First-principles data

1. orthorhombic CsZnSi3As5 in P2221, No. 17: HSE06+D3 energy of formation -0.18 eV/atom
2. BeSnP2 in I-42d, (001) surface: r2SCAN surface energy 1.05 J/m2
3. trigonal Zn2Sc3In5Sn2O18(01-11) surface in P3, No. 143: r2SCAN (remark: may be polar) surface energy 1.60 J/m2
4. alpha-PbO in P4/nmm: optB86b-vdW density 9.11 g/cm³, energy above competing phases -191 meV/atom; vs measured: density = 9.334 g/cm³ (litharge, 300 K, X-ray cell volume)
5. orthorhombic Pd13Be11Ga2 in Cmmm, No. 65: r2SCAN volume 11.7 Å³/atom
6. Ni2GaAl in Fm-3m, (110) surface, sites: 2: RPA, on RPBE's structures adsorption energy of CO in the RPA -0.79 eV
7. AgSnF6 in P-1: r2SCAN shear modulus 14 GPa, Young's modulus 35 GPa
8. LaF3 in P63/mmc: r2SCAN+D4 volume 12.7 Å³/atom; vs measured: volume = 13.70 Å³/atom (diffraction)
9. triclinic Mg21Ta10N30 in P-1, No. 2: r2SCAN theoretical band gap 0.29 eV
10. orthorhombic Li2ThO3 in Cmmm, No. 65: r2SCAN energy of formation -2.96 eV/atom
11. trigonal Zr30BeIn4CBi18 in P31m, No. 157: LDA bulk modulus 112 GPa
12. TlBiS2 in R-3m: r2SCAN net moment 0.00 μB/atom
13. orthorhombic LaPbGe(150) surface in Cmcm, No. 63: r2SCAN surface energy 0.63 J/m2
14. orthorhombic Y2W3O12 in Pbcn, neutral W vacancy, W-rich: r2SCAN defect formation energy 13.35 eV
15. cubic Co2WAl(211) surface in Fm-3m, No. 225: r2SCAN work function 4.40 eV
16. Pt3Ge in I4/mcm, (101) surface: r2SCAN adsorption energy of H by r2SCAN -0.61 eV, adsorption energy of CH3 by r2SCAN 0.33 eV, adsorption energy of H less that of CH3 by r2SCAN -0.94 eV
17. hexagonal Zn3BN3 in P63/m, No. 176: r2SCAN net moment 0.00 μB/atom
18. triclinic Gd4LuSc3O12 in P-1, No. 2: r2SCAN bulk modulus 156 GPa
19. CdGeO3 ilmenite in R-3: G₀W₀@r2SCAN (with r2SCAN's spin-orbit coupling added) theoretical least direct gap by G0W0 with spin-orbit coupling 3.91 eV, theoretical excess of the least direct gap over the band gap by G0W0 with spin-orbit coupling 0.17 eV
20. orthorhombic Sr3PbGa8S16(111) surface in Fddd, No. 70: r2SCAN surface energy 0.55 J/m2
21. tetragonal NiS(120) surface in P42/m, No. 84, without spin polarization: r2SCAN work function 5.34 eV
22. cubic Ba7LaO8 in Fm-3m, No. 225: r2SCAN+rVV10 net moment 0.00 μB/atom
23. rhombohedral Ho2W3O12 in R-3c, No. 167: r2SCAN (remark: 4f moments left out) net moment 0.00 μB/atom
24. trigonal Ac2MgSiN4 in P3121, No. 152: HSE06 theoretical band gap 3.07 eV